First-principles data

Co2Pt2Ni5 (C2/m) by DFT-HSE06 (remark: doubtful: it relaxed to a cell whose proportions differ from the given one's by over 8%) → calculated band gap 0.0 eV
Ag1 In1 Se2, (11-20) film, thickness ≈ 9 Å, indices referred to the ordered cell by DFT-HSE06 → calculated band gap 1.5 eV
Bi1 In1 Sb2 Se6 (Cm, monoclinic), sheet, 1L by HSE06+D3 → calculated band gap 1.2 eV
Ge1 Hf1 O4 (I41/amd, tetragonal) by DFT-r2SCAN → calculated band gap 5.0 eV
Hf1 Ni1 Si2(100) surface (P4/nmm, tetragonal), 14.6-Å-thick slab by DFT-HSE06 → calculated band gap 0.0 eV
Ge1 O8 Sn2 Zn2 (C2/m, monoclinic) by DFT-PBEsol → calculated band gap 1.6 eV
CaZnOS (P63mc), (11-20) surface, 5.6 Å film by DFT-HSE06 → calculated band gap 3.8 eV [experimental value: CaZnOS (P63mc): optical gap = 4.5 eV (the peak of the host exciton's band, not its onset, at 10 K, by luminescence excitation spectroscopy, on a powder)]
Bi5 Sb1 Se3 Te6 (Cm, monoclinic), sheet, N = 2 layers by r2SCAN+D4 → calculated band gap 0.7 eV
Bi1 Ga1 In2 S6(010) surface (P21/m, monoclinic), 3.8-Å-thick slab by HISS+SOC → calculated band gap 3.3 eV
FePtNi (C2), (001) surface, 10.6 Å film by DFT-r2SCAN → calculated band gap 0.0 eV
CSi2Ge (Pmn21) by DFT-PBEsol → calculated band gap 0.0 eV
Au2Cu2Sn (P4/mbm), (100) surface, 6.9 Å film by DFT-HSE06 → calculated band gap 0.0 eV